DFT results

PET-MAD-S 1.6+D3(BJ) (machine-learned potential) run on Ga₃InTe₄ (P3m1) finished: volume = 31.5 Å³/atom
SevenNet-l3i5 (machine-learned potential) run on Co₆NbV (P4/mmm) finished: volume = 11.6 Å³/atom
GFN1-xTB (tight binding) run on AlB₃N₄ (Imm2), at 8 GPa finished: volume = 8.9 Å³/atom
MACE-MPA-0 (machine-learned potential) run on Ti₄HfZr₃Si₈ (Pmm2) finished: volume = 16.4 Å³/atom
PET-MAD-S 1.6 (machine-learned potential) run on Te (Cmmm) finished: volume = 32.4 Å³/atom; vs lab value: Te (P3121): volume = 33.94 Å³/atom (diffraction)
r2SCAN meta-GGA run on thorium digermanide (I4₁/amd) finished: volume = 22.9 Å³/atom
PBE+U run on SrPbTi2O6 (P4mm) (remark: doubtful) finished: volume = 12.6 Å³/atom
GGA-PBEsol run on Sn₃CuAu₂ (P6₃/mcm), +3% biaxial strain in the (0001) plane finished: volume = 22.0 Å³/atom
r²SCAN+D3(BJ) run on rhombohedral indium monoselenide finished: volume = 29.5 Å³/atom
GGA-PBE run on Ga₂In₄P₅As (Pm) finished: volume = 25.0 Å³/atom
MACE-MPA-0 (machine-learned potential) run on potassium sulfide (P6₃/mmc) finished: volume = 29.7 Å³/atom; vs lab value: K2S (Fm-3m): volume = 33.65 Å³/atom (diffraction)
GGA-PBEsol run on AlCoRuNb (P4mm), -1.6% biaxial strain in the (001) plane finished: volume = 13.4 Å³/atom
revTPSS run on Zn₂AgAu (Fm3̄m) finished: volume = 14.9 Å³/atom; vs lab value: volume = 15.60 Å³/atom (diffraction)
MACE-MPA-0 (machine-learned potential) run on fluorite ruthenium dioxide finished: volume = 9.7 Å³/atom; vs lab value: RuO2 (P42/mnm): volume = 10.45 Å³/atom (diffraction)
GGA-PBEsol run on Ag2VNbO6 (Fm-3m) finished: volume = 11.3 Å³/atom
GFN1-xTB (tight binding) run on Ge5Si3 (Cm), +2% biaxial strain in the (001) plane finished: volume = 24.0 Å³/atom
MACE-MPA-0 (machine-learned potential) run on SnCuAg₂ (P2₁/m), -2.25% biaxial strain in the (010) plane finished: volume = 17.5 Å³/atom
GGA-PBEsol run on B1 titanium carbide finished: volume = 9.9 Å³/atom; vs lab value: volume = 10.13 Å³/atom (diffraction)
GGA-PBE run on Sc6Lu2CN (Fm-3m) finished: volume = 20.2 Å³/atom
PET-OMat-S (machine-learned potential) run on NiMn (R3̄m) finished: volume = 10.7 Å³/atom; vs lab value: NiMn (P4/mmm): volume = 11.89 Å³/atom (diffraction)
PET-OMAD-S (machine-learned potential) run on Nb₃W₂ (Fmmm) finished: volume = 16.8 Å³/atom
PET-MAD-S 1.6 (machine-learned potential) run on ZrSrSb₂ (R3̄m) finished: volume = 30.3 Å³/atom
r2SCAN meta-GGA run on Cu2NF (P-4m2), at 5 GPa finished: volume = 11.1 Å³/atom
SevenNet-l3i5 (machine-learned potential) run on Bi₄AsO₄Br (C2/m), -1% biaxial strain in the (001) plane finished: volume = 20.1 Å³/atom